DFT results

Q: What does r2SCAN+U give for BiNiO₅As (P1̄)?
A: The cell volume per atom is 13.1 Å³ per atom.
In experiments on BiNiO5As (P-1), the volume is 12.98 Å³/atom (diffraction).